crystal & space group & case & theory & remark & result & experiment \\
\hline
Sc3ZrGe2C2 & P3m1 & Ti-for-Zr substitution, 1/4 substitution & HSE & - & substitution energy 0.1 eV & - \\
BaSrRu2O6 & I-42m & Nb-for-Ru substitution, 1/6 substitution & r²SCAN & - & substitution energy -6.7 eV & - \\
Y3PdAg2 & P-3m1 & Li substituting for Pd, 1 in 6 & HSE & - & substitution energy 2.0 eV & - \\
Ti2GaC(11-20) slab & R3m & 6.1 Å thick film & optB88-vdW & doubtful: it includes the strain energy of another functional's geometry & surface energy 2.5 J/m2 & - \\
Cd2Hg4ZnTe7 & Cm & Bi-for-Te substitution (site 4 of 7), 1/21 substitution & GGA-PBEsol & - & substitution energy 1.8 eV & - \\
Pb5STe4 & R-3m & - & GGA-PBEsol & - & volume 32 Å³/atom & - \\
InGaSe2 & Pmma & freestanding sheet, 2-layer & PET-MAD-S 1.6+D3(BJ) (machine-learned potential) & - & cleavage energy 0.3 J/m2 & - \\
tantalum diboride(110) slab & I4_1/amd & 11.2 Å thick film & N12 & - & density of states within about 0.2 eV of the Fermi level 0.269 states/eV per atom & - \\
Fe5Co3Pt8 & Pm & neutral Pt-site vacancy (site 6 of 8), vs. pure elements, 32 atoms/cell & GGA-PBEsol & - & formation energy 2.4 eV & - \\
FeRu5Sn6 & C2/m & - & r²SCAN & - & magnetic moment 0.5 μB/atom & - \\
BaScAuS3 & P21/m & - & HSE & - & theoretical widest gap near the Fermi level 0.818 eV; theoretical gap between filled and empty levels 0.818 eV & - \\
RuIn3 & Pnma & - & GGA-PBEsol & - & theoretical band gap 0.0 eV & - \\
Mg3SSe2(010) slab & Immm & 10.7 Å thick film & HISS & - & electron affinity 2.6 eV & - \\
CaPt2GeSi(100) slab & P4/nmm & 12.7 Å thick film & r²SCAN & - & density of states within about 0.2 eV of the Fermi level 0.337 states/eV per atom & - \\
Si2CGe & Pmm2 & B-for-Si substitution (site 6 of 6), 1/24 substitution & HISS & - & density of states within about 0.4 eV of the Fermi level 0.064 states/eV per atom & - \\
cubic boron monoarsenide(110) slab & F-43m & 6.8 Å thick film & r²SCAN & - & theoretical band gap 0.7 eV & BAs (cubic, F-43m): band gap 2.1 eV (single crystal, (110) face, approximate, interior of cleaved surface, p-type, possible tip-induced band bending, scanning tunnelling spectroscopy) \\
V5Mo & C2/m & (110) surface, 11.0 Å film & HISS & doubtful: it includes the strain energy of another functional's geometry & surface energy 2.9 J/m2 & - \\
AgCo2NiF8 & - & (010) film, about 10 Å thick (on the ordered crystal's own axes), with Br for the outermost F & HSE & - & magnetic moment 0.7 μB/atom & - \\
MgTaRuCo & F-43m & - & r²SCAN & - & density of states within about 0.4 eV of the Fermi level 0.236 states/eV per atom & - \\
In8PAs3Sb4 & Pmm2 & - & GGA-PBEsol & - & bulk modulus 50 GPa & - \\
In4GaAlSb6 & C2 & Si-for-In substitution (site 2 of 4), 1/12 substitution & GGA-PBEsol & - & substitution energy 0.8 eV & - \\
Hf2AsP(10-10) slab & R-3m & 6.4 Å thick film & r²SCAN & - & density of states within about 0.2 eV of the Fermi level 0.484 states/eV per atom & - \\
Sc4TiIr5(110) slab & P4/mmm & 8.7 Å thick film & r²SCAN & - & mean distance to the nearest neighbour 2.678 Å; distance between the film's outermost nuclei 6.963 Å; shortest distance between two atoms 2.507 Å & - \\
PtNiF2(11-20) slab & R-3m & 4.2 Å thick film & GGA-PBEsol & - & density of states within about 0.2 eV of the Fermi level 1.153 states/eV per atom; largest spin moment on one atom 1.677 μB & - \\
AgCo4MnTe8 & F-43m & - & r²SCAN & - & density 7.175 g/cm³; mean distance to the nearest neighbour 2.581 Å; lattice constant a 10.95 Å; mean distance from Te to its 4 nearest neighbours 2.600 Å & - \\
barium molybdate(VI) & P2_1/m & (001) surface, 7.5 Å thick film & HSE & - & ionization potential 6.9 eV & - \\
sodium metathioborate & R-3c & Pb-for-Na substitution, 8.33% Pb-doped & DFT-LDA & doubtful: the moment doesn't fit the electron count, so bands are partly filled on this k-mesh & net spin moment of the cell 0.890 μB; largest spin moment on one atom 0.297 μB & - \\
Si5C3 & P3m1 & neutral Li in an interstitial position, supercell of 32 atoms, under silicon-rich conditions & optB88-vdW & doubtful: it includes the strain energy of another functional's geometry & formation energy 0.8 eV & - \\
La2Ir4Sn3Ge & P-4m2 & - & HSE & - & density of states within about 0.4 eV of the Fermi level 0.430 states/eV per atom & - \\
NaAuI4O12 & P1 & Zr-for-I substitution (site 2 of 4), 1/8 substitution & DD-RSH-CAM & - & theoretical widest gap near the Fermi level 3.602 eV; theoretical gap between filled and empty levels 3.602 eV; net spin moment of the cell 1 μB; largest spin moment on one atom 0.361 μB & undoped NaAuI4O12 (P1): band gap 2.6 eV \\
SrCuGe & P-6m2 & - & HSE & - & theoretical band gap 0.0 eV & - \\
PtPdTe3Se & P3m1 & - & rVV10 & - & density of states within about 0.2 eV of the Fermi level 0.531 states/eV per atom & - \\